Formula; Space group; System; Method; Remark; Result; experimental value
lacunar spinel GaTa4Se8; -; -; GGA-PBEsol; -; V/N 21.3 A^3/atom; volume = 21.37 Å³/atom (293 K, diffraction)
GeBi2Se2Te2; -; neutral germanium vacancy in a sheet, 28-site supercell; GGA-PBE; -; "geometric thickness (center to center of the outermost atoms) 10.84 angstrom; average displacement of first-nearest-neighbor atoms away from the defect site -0.217 angstrom; largest displacement magnitude among host-lattice atoms 0.235 angstrom"; -
HfTaCN; R3m, No. 160; (11-20) slab, thickness t = 9.5 Å; GGA-PBEsol; -; mean density of states in a window of roughly ±0.2 eV centred on EF 0.298 states/eV per atom; -
MoSeTe; P3m1, No. 156; isolated sheet, 1 ML; LDA; doubtful; electron affinity (EA) 4.43 eV; -
TiSe (titanium(II) selenide); -; (100) thin film, ca. 10 Å thick; HSE; doubtful: this k-mesh is coarse for a metal; workfunction 4.76 eV; -
alpha-BiB3O6; C2; -; HSE06@PBE; -; "calculated widest DOS gap near the Fermi level EF 5.264 eV; calculated E_LUMO − E_HOMO 5.264 eV"; band gap = 4.55 eV (single crystal)
InGaScSb3; I4mm, No. 107; mercury substituting for indium, on 1 of 5 sublattice sites; LDA; doubtful: it includes the strain energy of another functional's geometry; substitution energy 0.36 eV; -
quartz-type germanium(IV) oxide; -; (0001) slab, thickness t = 7.6 Å; HSE06@PBE; -; electron affinity (EA) 5.08 eV; -
SrCd; -; (110) film, about 11 Å thick, with La for the outermost Sr; LDA (VWN); -; mean density of states in a window of roughly ±0.2 eV centred on EF 0.881 states/eV per atom; -
antiperovskite Y3TlC; Pm-3m; -; PBE0; -; "calculated widest DOS gap near the Fermi level EF 1.012 eV; calculated E_LUMO − E_HOMO 1.012 eV"; -
orthorhombic tungsten diphosphide; -; (010) slab, thickness t = 11.2 Å; GGA-PBE; -; E_surf 1.40 J m-2; -
SnGe2Se3; P3m1, No. 156; (11-20) slab, thickness t = 4.0 Å; GGA-PBEsol; -; E_vac − E_VBM 4.84 eV; -
Cu2NiSnSe4 (copper nickel tin selenide); I-4, No. 82; aluminum substituting for tin, on 1 of 4 sublattice sites; r²SCAN; -; substitution energy -1.25 eV; -
NbW2MoS8; Pmm2, No. 25; -; LDA; -; mean density of states in a window of roughly ±0.4 eV centred on EF 0.225 states/eV per atom; -
FeSi-type ruthenium monosilicide; -; (001) slab, thickness t = 21.3 Å; PW91; -; workfunction 4.71 eV; -
CdZnO2; R3m, No. 160; (11-20) slab, thickness t = 6.7 Å; GGA-PBE; doubtful: it includes the strain energy of another functional's geometry; E_surf 0.64 J m-2; -